| Formula | Space group | Case | Method | Volume [Å³ per atom] | expt. |
|---|---|---|---|---|---|
| BaAg2SnSe4 | I222 | - | r²SCAN | 28.6 | volume 27.81 Å³/atom (298 K, diffraction) |
| CaPt₂Zn₃ | Cmcm | - | r²SCAN | 18.6 | - |
| Rb₂Zn₃S₄ | Ibam | - | r2SCAN+rVV10 | 23.4 | - |
| KPdCrF₆ | Pmmm | - | r2SCAN+U | 15.1 | - |
| Mg₅Ni₂O₈ | P4₂/mmc | - | r2SCAN+U | 9.6 | - |
| LaPtBe₁₂ | Fm3̄c | - | r2SCAN+rVV10 | 11.1 | - |
| W₃Te₂Se₄ | Cmcm | - | r2SCAN+rVV10 | 22.5 | - |
| PrCo4B3 | P4/nbm | - | PBE | 11.4 | - |
| TlCu(CN)₂ | P4/mmm | - | r²SCAN | 20.0 | - |
| sodium cobalt pyrophosphate | C2/c | - | HSE06 | 11.6 | - |
| MgP₂ | Pa3̄ | - | r²SCAN | 21.2 | - |
| AcMnO3 | Pm-3m | - | r²SCAN | 12.4 | - |
| Y₂Fe₁₂Co₅ | R3̄m | - | r²SCAN | 13.5 | - |
| Y₂B₃C₂ | Cmmm | - | PBE | 12.1 | volume 12.16 Å³/atom (diffraction) |
| PbTiBr₆ | R3̄ | - | r2SCAN+rVV10 | 31.9 | - |
| AlSO₂Cl₃ | P1̄ | - | r2SCAN+D4 | 22.3 | volume 22.58 Å³/atom (168 K, diffraction) |
| Ba₃Ga₅Si | P6̄m2 | - | r²SCAN | 28.2 | - |
| La2O2(TeO3) | P-1 | - | PBE | 16.4 | - |
| Lu₂Ni₃Si₅ | Ibam | - | r²SCAN | 14.3 | - |
| YPdH₃ | P6̄m2 | - | r²SCAN | 11.7 | - |
| PdF3 | P-31c | - | r²SCAN | 12.7 | PdF3 (R-3c): volume 12.78 Å³/atom (diffraction) |
| Mn₂VO₄ | C2/c | - | r²SCAN | 11.0 | - |
| KRh₃Bi₂ | P6/mmm | - | r²SCAN | 22.0 | - |
| Rb₃Sc₃Sn₂Se₁₀ | C2/m | - | r2SCAN+rVV10 | 29.9 | - |
| Hf5Ga4Pb | Cmcm | - | r²SCAN | 19.5 | - |
| Na₂Nb₃SbO₁₁ | C2/m | spin polarization neglected | r²SCAN | 11.7 | - |
| KCaPS₄ | P2₁/m | - | PBE | 26.0 | - |
| Fe₇TiO₁₂ | C2/m | - | r2SCAN+U | 10.8 | - |
| Ba₂PaMoO₆ | Fm3̄m | - | r2SCAN+U | 15.7 | - |
| AgInSn₂S₆ | C2/m | - | r²SCAN | 23.3 | - |
| Y₂NCl₃ | Ibam | - | r2SCAN+rVV10 | 21.3 | Y2NCl3 (C2/m): volume 21.86 Å³/atom (diffraction) |
| NpRh2Si2 | I4/mmm | - | r²SCAN | 16.6 | - |